Calculated properties

When Y4RuAg [F-43m] is calculated with DFT-r2SCAN, the theoretical band gap is 0.00 eV.
When triclinic Ni2PdPt5 [P1] is calculated with DFT-HSE06, the theoretical band gap is 0.00 eV.
We ran DFT-r2SCAN on orthorhombic Y4ZnGe3 [Pmm2] and found that its theoretical band gap is 0.00 eV.
We ran DFT-HSE06 on orthorhombic SrCaCdAs2 [Cmc2_1] and found that its theoretical band gap is 1.38 eV.
When Ce2PH2I [P-3m1] is calculated with DFT-HSE06, the theoretical band gap is 1.72 eV.
When monoclinic BaSr2WO6 [P2_1/c] is calculated with DFT-HSE06, the theoretical band gap is 4.36 eV.
When Cs2SbCl6 [I41/amd] is calculated with r²SCAN+rVV10, the theoretical band gap is 0.00 eV.
When Cs2CeCd3F12 [R-3m] is calculated with DFT-HSE06, the theoretical band gap is 2.96 eV.
We ran DFT-HSE06 on monoclinic Sr2EuUO6 [P2_1/c] and found that its theoretical band gap is 1.55 eV.
We ran DFT-HSE06 on orthorhombic Y5O4F7 [Aea2] and found that its theoretical band gap is 6.98 eV.
When AgRhF4 [Cmmm] is calculated with DFT-HSE06, the theoretical band gap is 2.75 eV.
We ran DFT-r2SCAN on tetragonal Cu3Al2Se6 [I-42d] and found that its theoretical band gap is 0.00 eV.
When triclinic C7H3NF2 [P-1] is calculated with DFT-HSE06, the theoretical band gap is 4.48 eV.
When triclinic GdMoO4Br [P-1] is calculated with DFT-HSE06, the theoretical band gap is 2.89 eV.
In experiments on Sc2O3 (Ia-3), the optical gap is 5.65 eV (polycrystal, Tauc analysis of the UV absorption edge). When B-type Sc2O3 [C2/m] is calculated with DFT-HSE06, the theoretical band gap is 5.23 eV.
We ran DFT-HSE06 on cubic Cs2YCuBr6 [Fm-3m] and found that its theoretical band gap is 4.14 eV.